Computed values

Crystal  Space group  Case  experiment  Functional  Result
Zr2N2O  P1  -  -  LDA  calculated bandgap 1.85 eV
tetragonal GaAl  P4/mmm  -  -  MACE-MPA-0 (machine-learned potential)  lowest zone-center optical phonon frequency (negative if imaginary) 127.3 cm^-1
CuAu-ordered GaAlN2  P-4m2  -  -  r2SCAN  calculated direct gap Eg,dir 3.148 eV
luzonite AlGa3As4  P-43m  biaxial ε∥ = -1.2%, (001) plane  -  r2SCAN  hole conductivity effective mass (directional harmonic mean) 0.164 m0; strain energy 2.622 meV/atom; average in-plane normal stress (+ tensile, − compressive) -1.545 GPa
cubic Si3Ge5  P-43m  biaxial ε∥ = -0.5%, (001) plane  -  PBE  lowest zone-center optical phonon frequency (negative if imaginary) 85.19 cm^-1
GaAl2InSe6  -  atomically thin sheet, biaxial strain ε∥ = +2.4%  -  PBE  mean nearest-neighbour distance 2.470 angstrom; vertical distance between the top and bottom atoms 6.127 angstrom; distance from indium to the closest atom in its first coordination shell 2.679 angstrom; maximum first-shell bond length around indium 2.775 angstrom
monoclinic Ta2ScLaO8  P2  -  -  PBEsol  atomic volume 12.6 A^3/atom
anatase (titanium dioxide)  -  biaxial ε∥ = -1%, (110) plane  unstrained TiO2 (I41/amd): volume 11.36 Å³/atom (diffraction)  r²SCAN+rVV10  atomic volume 11.3 A^3/atom
trigonal Ga6N3P2As  P3m1  -  -  LDA  atomic volume 15.6 A^3/atom
tetragonal Sn3HfSe8  P-4m2  -  -  r2SCAN  electronic DOS in a window of about ±0.4 eV centered on the Fermi energy 0.194 states/eV per atom
tetragonal AlGaAu2S4  I-4  at a pressure of 6 GPa  -  PET-MAD-S 1.6+D3(BJ) (machine-learned potential)  atomic volume 19.3 A^3/atom
MnFeCo4Ni2  P3m1  -1% biaxial strain in the (0001) plane  -  PET-OMat-S (machine-learned potential)  strain energy 2.734 meV/atom; average in-plane normal stress (+ tensile, − compressive) -3.990 GPa
Pt3NiAl4  R3  +1% biaxial strain in the (0001) plane  -  LDA  atomic volume 13.8 A^3/atom
trigonal Zn8S7Se  P3m1  biaxial ε∥ = +1.5%, (0001) plane  -  PBE  strain energy 3.512 meV/atom; average in-plane normal stress (+ tensile, − compressive) 2.046 GPa
cubic tin arsenide (SnAs)  Fm-3m  constrained to the SnSb lattice  -  PBE  mean nearest-neighbour distance 3.088 angstrom; average As-site bond length (6 nearest neighbors) 3.088 angstrom
MnNi3Al2  P4/mmm  -2.25% uniaxial strain along [100], other dimensions held  -  r2SCAN  electronic DOS in a window of about ±0.2 eV centered on the Fermi energy 0.468 states/eV per atom; spin polarization P close to the Fermi level -24.93 %; largest local spin magnetic moment μ_spin 3.718 μB